Simulation summary

Compound & Symmetry & System & Method & Average volume per atom [Å3/atom] & observed \\
\hline
SrCo2As2O8 & P-1 & - & PBE+U & 13.5 & volume = 12.70 Å³/atom (diffraction) \\
monoclinic AlB$_{6}$N$_{4}$P$_{3}$ & Cm & - & AM05 & 8.6 & - \\
FeSe2 & Pa-3 & - & PBEsol & 15.4 & FeSe2 (Pnnm): volume = 16.48 Å³/atom (50 K, diffraction) \\
MoGeC2 & P63mc & at 6 GPa & PBE & 12.3 & - \\